{"formula": "MgCdPd₃Si", "sg": "R3m", "case": "+1.6% [11̄00] uniaxial strain", "xc": "DFT-PBEsol", "remark": "without LO-TO splitting", "highest Γ-point phonon frequency [cm⁻¹]": 364}
{"formula": "CaAl2S4", "sg": "Cccm", "xc": "TPSS", "theoretical VBM–CBM gap [eV]": 3.98, "observed": "CaAl2S4 (Fddd): optical gap 4.83 eV (at 13 K, by optical absorption, on a single crystal)"}